In2Ga3P4As [Cm], -2% [100] uniaxial strain by DFT (PBEsol) → volume 22.3 Å³ per atom
C26H18N4Ni [Cmc21] by r²SCAN+rVV10 → volume 9.0 Å³ per atom; vs measured: volume = 9.38 Å³/atom (150 K, diffraction)
MgAu2F8 [I422] by hybrid DFT (HSE06) → volume 13.7 Å³ per atom; vs measured: MgAu2F8 (P21/c): volume = 14.02 Å³/atom (diffraction)
Hg2SSe [R3m], R3m order with 25% unlike pairs by PET-OMat-S (machine-learned potential) → volume 28.9 Å³ per atom
TaV2Nb2Si10 [I4/mmm] by MACE-MPA-0 (machine-learned potential) → volume 13.8 Å³ per atom
Mg2Be3SSe4 [R3m] by DFT (PBEsol) → volume 19.7 Å³ per atom
MgAuP [P63/mmc] by vdW-DF2 → volume 20.4 Å³ per atom
Cs2CaCd2S4 [C2/m] by hybrid DFT (HSE06) → volume 29.5 Å³ per atom